Simulation summary

At the r2SCAN level, YCo2B2 [I4/mmm, #139] shows a formation energy of -0.53 eV/atom.
According to r2SCAN, CaNi2Sn [P63/mmc, #194] has an average volume per atom of 19.7 Å3/atom.
At the HSE06 level, Ga3O3(PO4) [R3m] shows a calculated smallest direct gap of 5.39 eV, a mass density of 4.79 g/cm³ and an E_hull (compound itself excluded from the hull) of 10 meV per atom. Experiment gives Ga3O3(PO4) (R3m) a density of 4.843 g/cm³ (trigonal, calculated from X-ray cell).
At the r2SCAN level, the (010) surface plane of YZr4N5 [Immm, #71] shows a vacuum work function of 1.95 eV.
At the r2SCAN+rVV10 level, Li2Mg3Si2 [R3m, #160] shows a net spin moment of 0.00 μ_B/atom.
According to r2SCAN+rVV10, CuPtPSe2 [Cmc21] has an average volume per atom of 18.3 Å3/atom.
According to r2SCAN+rVV10, ordered Ag2Te0.5Se2.5 [I4/m, #87] has an average volume per atom of 21.5 Å3/atom.
According to r2SCAN, with HSE06's ε∞, scheelite gadolinium niobate has a highest zone-centre phonon wavenumber with the longitudinal-optical (LO) correction of 838 cm⁻¹.
According to r2SCAN, KCr3S5 [C2/m, #12] has a modulus of rigidity of 38 GPa and a Young's modulus of elasticity of 93 GPa.
At the r2SCAN level, the (210) surface plane of ordered Cd0.5Zn0.5Se [P-4m2, #115] shows an E_surf of 0.49 J/m^2.
At the r2SCAN level, HfZr2N2 [C2/m, #12] shows a calculated band gap of 0.00 eV.
At the r2SCAN level, the (105) surface plane of MgTi4Co5 [P4/mmm, #123] shows an E_surf of 2.21 J/m^2.
According to r2SCAN, SrCd2Ge2 [I4/mmm, #139] has a mass density of 6.35 g/cm³, an E_hull (compound itself excluded from the hull) of 16 meV per atom, a cohesive energy of 2.70 eV/atom and a D(E_F) of 0.41 per eV per atom. Experiment gives SrCd2Ge2 (I4/mmm) a density of 6.28 g/cm³ (ThCr2Si2 type, X-ray density, X-ray diffraction).
According to r2SCAN, Mn3SnC [Pm-3m, #221] has a largest atomic magnetic moment of 3.04 μB, a volume magnetization μ_0M of 0.00 T, an absolute DOS spin polarization at E_F of 0.00 % and an energy advantage of parallel spin alignment over the best alternative arrangement of -86 meV per magnetic atom. Measurements on Mn3SnC (Pm-3m) find an ordered moment of 2.4 μB (cubic antiperovskite, powder, for Mn, neutron diffraction) and a saturation moment per atom of 0.42 μB (perovskite, ferromagnetic, per Mn atom).
According to r2SCAN+rVV10, the (001) surface plane of Ag16AuSn7Te8S16 [Cm, #8] has an E_surf of 0.40 J/m^2.
According to r2SCAN, the (10-10) surface plane of BaSn3 [P63/mmc, #194] has a r2SCAN molecular adsorption energy of H2O of -0.59 eV.
According to r2SCAN+rVV10, SrLa2O4 [Fd-3m, #227] has an average volume per atom of 19.4 Å3/atom.
At the TASK level, ZnGaAlS4 [I-4, #82] shows an excess of the minimum direct energy gap over E_g (DFT, TASK functional) of 0.29 eV.
At the r2SCAN level, CaNiAl9 [P63/mmc, #194] shows a mean formation energy of a set of vacancies of 1.04 eV.
According to the study of doping limits (r2SCAN, against HSE06's band edges), SiPN3 [Cc, #9] has a p-type doping limit above the VBM of 1.96 eV and a depth of the n-type pinning level below the bottom of the conduction band of 2.26 eV.
At the r2SCAN level, Zr3NbC4 [R-3m, #166] shows an average volume per atom of 12.6 Å3/atom.
According to PBEsol, the (012) surface plane of W2Si [Fddd, #70] has a vacuum work function of 4.58 eV.
At the r2SCAN level, the (10-10) surface plane of LiMgPt2Al2 [P-3m1, #164] shows an E_surf of 1.24 J/m^2.
At the PBEsol level, Sc10As3Te3 [P-62m] shows an average volume per atom of 20.3 Å3/atom.